At the r²SCAN-L level, YV2Ru3 (space group P4/mmm) (at 6 GPa) (remark: doubtful: the average over energy may be far from the value at the Fermi level itself, and can even change the other way) shows a near-Fermi-level density of states (DOS, window half-width ≈ 0.2 eV) of 0.857 states/eV per atom.
At the PBEsol level, chalcopyrite silver indium selenide (space group I4̄2d, tetragonal) (+1% biaxial strain in the (110) plane) shows an average volume per atom of 27.6 A^3/atom. In the lab, unstrained AgInSe2 (I-42d) shows a volume of 27.27 Å³/atom (diffraction).
According to sX-LDA, SbInF₆ (space group R3̄, rhombohedral) (-2.25% biaxial strain in the (0001) plane) has a calculated band gap Eg of 4.33 eV.
At the SevenNet-l3i5 (machine-learned potential) level, MnFeIn (space group Pnma) (remark: doubtful: it relaxed to a cell whose proportions differ from the given one's by over 8%) shows an average volume per atom of 15.7 A^3/atom.
According to PBEsol, Ca₂Co₂N₃ (space group C2/m, monoclinic) (at 15 GPa) has a lattice constant a of 9.594 Å, a b lattice parameter of 3.158 Å, a c-axis lattice parameter of 5.343 Å, a mass density of 5.142 g/cm3, an average nearest-neighbor distance of 1.952 Å and a shortest center-to-vertex distance in the Co coordination polyhedron of 1.803 Å.
At the MS-B86bl level, FeMnSe3 (space group Cmc21) shows a magnetization M of 0.52 μB per atom.
At the r²SCAN+D3(BJ) level, Se (space group C2/c) (remark: doubtful: it relaxed to a cell whose proportions differ from the given one's by over 8%) shows an average volume per atom of 30.0 A^3/atom. As measured, Se (P21/c) has a volume of 30.28 Å³/atom (diffraction).
At the r²SCAN level, Ta₂WCo₅ (space group Pmmm, orthorhombic) shows a lattice constant a of 3.620 Å, a b lattice parameter of 3.650 Å, a c-axis lattice parameter of 7.600 Å, a mass density of 13.90 g/cm3, an average nearest-neighbor distance of 2.548 Å and a shortest center-to-vertex distance in the Co coordination polyhedron of 2.526 Å.
At the WC level, VMn₂Si (space group P4/mmm, tetragonal) (+1.5% biaxial strain in the (001) plane) shows an average volume per atom of 11.3 A^3/atom.
According to r²SCAN-L, CsRbNbCl4Br2 (space group I-4m2) (+3% uniaxial strain along [001]) has a calculated band gap Eg of 0.00 eV.
According to PET-OMat-S (machine-learned potential), Gd₃Al (space group P4mm, tetragonal) (remark: not the ground state) has an average volume per atom of 27.8 A^3/atom.
According to r²SCAN, Hf₃ZrNi₄Ga₂Sb₂ (space group C2, monoclinic) has an average volume per atom of 17.7 A^3/atom.